Calculated properties

When YRu2P2 [I4/mmm] (-1% uniaxial strain along [001]) is calculated with r2SCAN+SOC, the volume per atom is 15.5 Å³/atom. We ran rSCAN on As3Ga4P [P-43m] and found that its volume per atom is 22.3 Å³/atom. When Co2Fe2Ni7Pt [Pmm2] is calculated with PET-OMat-S (machine-learned potential), the volume per atom is 11.4 Å³/atom. We ran MACE-MPA-0 (machine-learned potential) on Sr2RuNbO6 [P4/mmm] and found that its volume per atom is 13.3 Å³/atom. When Cr2Au [I4/mmm] is calculated with r2SCAN (remark: doubtful), the volume per atom is 13.6 Å³/atom. When CdIn4MgS8 [F-43m] is calculated with PBE, the volume per atom is 23.5 Å³/atom. When SrTiO3 (strontium titanate) [R3m] is calculated with LDA, the volume per atom is 11.5 Å³/atom. In experiments on SrTiO3 (Pm-3m), the volume is 11.91 Å³/atom (diffraction). We ran PBEsol on Sr3Hf2PbO9 [P-3m1] and found that its volume per atom is 14.1 Å³/atom.